compound; symmetry; case; theory; average volume per atom [Å^3/atom]; measured
trigonal MoWHfC3; P3m1, #156; -; PET-OMAD-S (machine-learned potential); 11; -
hexagonal diamond silicon; -; -; DFT (PBEsol); 20; Si (Fd-3m): volume 20.02 Å³/atom (diffraction)
cubic potassium fluoride (KF); Fm-3m, #225; +1.5% biaxial strain in the (001) plane; PW91; 20; unstrained KF (Fm-3m): volume 19.11 Å³/atom (diffraction)
cubic aluminum antimonide (AlSb); F-43m, #216; +1.5% uniaxial strain along [001]; SCAN; 30; unstrained AlSb (F-43m): volume 28.86 Å³/atom (diffraction)